InGa6As7 (R3m), +0.8% biaxial strain in the (11-20) plane; GGA-PBEsol; volume: 23.7 Å³ per atom
Ag5NiSn2 (Pmm2), +1.6% uniaxial strain along [001]; DFT-LDA; volume: 16.7 Å³ per atom
Cr2NiSe4 (Fd-3m, no. 227), -1.5% uniaxial strain along [001]; GGA-PBE (remark: doubtful); volume: 19.4 Å³ per atom
ZnHgSe2 (P3m1, no. 156); PW91; volume: 27.4 Å³ per atom
half-Heusler BiPtLa (F-43m, no. 216); GGA-PBEsol; volume: 27.0 Å³ per atom
NiFeMn2 (P4/mmm, no. 123); MEAM (force field); volume: 11.9 Å³ per atom
InAgCl4 (C2/m, no. 12), -1.5% biaxial strain in the (100) plane; PET-OMAD-S+D3(BJ) (machine-learned potential); volume: 22.9 Å³ per atom
Au4Mn4Ho3 (Fmm2, no. 42); GGA-PBE; volume: 21.1 Å³ per atom
Ni2CoFe3 (P3m1, no. 156); GGA-PBEsol; volume: 10.5 Å³ per atom
laffittite (HgAgAsS3); PET-OMat-S (machine-learned potential); volume: 23.6 Å³ per atom; vs experiment: volume 21.86 Å³/atom (diffraction)
Bi6S2Se3Te4 (Cm, no. 8); PBE+D3(BJ); volume: 29.8 Å³ per atom
In4Sb3Bi (P-4m2); PBE+D4; volume: 36.3 Å³ per atom